First-principles data

Within RPBE, Pd (Fm-3m) is found to have a calculated energy band gap of 0.00 eV. Experimentally, Pd (Fm-3m) has a band gap of 0 eV (a metal, no gap).
tetragonal WGe₂ (I4/mmm) was studied in r2SCAN+D3(BJ), where its density ρ equals 12.26 g/cm³, its mean nearest-neighbour distance equals 2.663 angstrom, its cell length a equals 3.308 angstrom, its c-axis length equals 8.145 angstrom and its mean distance d_avg of the 4 nearest atoms from the Ge site equals 2.679 angstrom. Measurements on it find a density of 12.1 g/cm³ (MoSi2 type, X-ray density, Ge-rich limit of homogeneity range, X-ray powder diffraction) and a = 3.337, c = 8.276 Å (MoSi2 type, W-rich limit of homogeneity range, quenched from 77 kbar synthesis, X-ray powder diffraction).
Within DFT-LDA, tetragonal Ti₄LaCa₂LiO₁₂ (I4/mmm) is found to have a cell length a of 5.397 angstrom, a c-axis length of 15.27 angstrom, a density ρ of 4.549 g/cm³, a mean nearest-neighbour distance of 2.057 angstrom, a min. Li–1NN distance of 2.699 angstrom and a longest Li bond length in the first coordination shell of 2.750 angstrom.
Within vdW-DF-C09, WAsI (Pm) (-1.5% biaxial strain in the (001) plane) is found to have a DOS within ~0.4 eV of EF of 0.503 states/eV per atom, a strain energy of 5.440 meV per atom and an average in-plane stress (σxx + σyy)/2 (tensile > 0) of -2.694 GPa.
Within HSE03, trigonal AlIn₂As₃ (P3m1) ([11̄00] axis strained uniaxially by -2%) is found to have a calculated energy band gap of 0.82 eV.
trigonal ZrTaN₂ (P3m1) was studied in DFT (PBE), where its DOS within ~0.2 eV of EF equals 0.715 states/eV per atom and its average Fermi velocity equals 2.898 10⁵ m/s.
Within DFT (r2SCAN), trigonal GaPdLiF₆ (P3̄1c) (+2% equibiaxial strain in (0001)) is found to have a volume of 11.5 Å3/atom.
Within PET-MAD-S 1.6+D3(BJ) (machine-learned potential), Bi2S3 (R-3m) (-0.75% biaxial strain in the (0001) plane) is found to have a volume of 25.8 Å3/atom. As measured, unstrained Bi2S3 (Pnma) has a volume of 25.36 Å³/atom (diffraction).
Within PET-OMat-S (machine-learned potential), tetragonal Pd₂LaGe₂ (I4/mmm) is found to have a volume of 19.9 Å3/atom.
trigonal AlIn₂P₂As (P3m1) was studied in PBEsol+D3(BJ), where its volume equals 23.8 Å3/atom.
monoclinic AlY₆N₇ (C2/m) was studied in DFT-LDA (remark: doubtful: it includes the strain energy of another functional's geometry), where its ΔEf equals -2.13 eV atom⁻¹.
rhombohedral AlInP₂ (R3m) (uniaxial ε_[112̄0] = +2.4%, ε⊥ = 0) was studied in GFN1-xTB (tight binding), where its strain energy equals 4.480 meV per atom and its uniaxial stress (tension positive) equals 2.492 GPa.
Within DFT (PBE), tetragonal ZnMgF₄ (P4̄2₁m) (+3% equibiaxial strain in (001)) is found to have a cell length a of 4.886 angstrom, a c-axis length of 6.142 angstrom, a density ρ of 3.753 g/cm³, a mean nearest-neighbour distance of 2.025 angstrom, a min. F–1NN distance of 2.015 angstrom and a longest F bond length in the first coordination shell of 2.122 angstrom.
Within MACE-MPA-0 (machine-learned potential), trigonal Ga₃InN₄ (P3m1) ([0001] axis strained uniaxially by -0.8%) is found to have a volume of 12.6 Å3/atom.
Within DFT (r2SCAN), monoclinic GeSi₂N₄ (P2₁/m) is found to have a mean distance d_avg of the 4 nearest atoms from the Ge site of 1.829 angstrom.
hexagonal ZnSiN₂ (P6̄m2) was studied in PBE+D3(BJ) (remark: doubtful: the cell is unstable against strain in DFT), where its elastic constant C11 equals 313.2 GPa, its elastic constant C12 equals 349.7 GPa, its elastic constant C13 equals 0.51 GPa, its elastic constant C33 equals 139.9 GPa and its elastic constant C44 equals 7.66 GPa.